DFT results

Experiment gives Pd (Fm-3m) a plasma energy of 5.46 eV (Drude fit by eye to infrared optical constants). Calculations on palladium (Pd) with r2SCAN yield a density of states within about 0.2 eV of the Fermi level of 2.146 states/eV per atom, a mean Fermi velocity of 2.937 10⁵ m/s, a Drude plasma energy (mean over directions) of 7.291 eV and a resistivity times mean free path, ρλ (mean over directions) of 4.484 10⁻¹⁶ Ω m².
With SOGGA, we obtain for YSi2 in P6/mmm (+1.6% uniaxial strain along [0001]) a density of states within about 0.2 eV of the Fermi level of 0.574 states/eV per atom, a mean Fermi velocity of 7.024 10⁵ m/s and a uniaxial stress, positive in tension of 1.930 GPa.